rev-vdW-DF2 gives MoP (space group P63/mmc) (+3% biaxial strain in the (0001) plane) a computed electronic band gap of 0.0 eV. In experiments on unstrained MoP (P-6m2), the band gap is 0 eV (a metal, no gap).
HSEsol predicts that MgMnTe2 (space group Pmn21) (remark: not the ground state) has a computed electronic band gap of 2.3 eV.
PBEsol predicts that rock salt NaF has a computed electronic band gap of 6.2 eV. Experimentally, NaF (Fm-3m) has a band gap of 11.5 eV (approximate value).
revTPSS gives Zr3Ti2Ge3 (space group P63/mcm) a computed electronic band gap of 0.0 eV.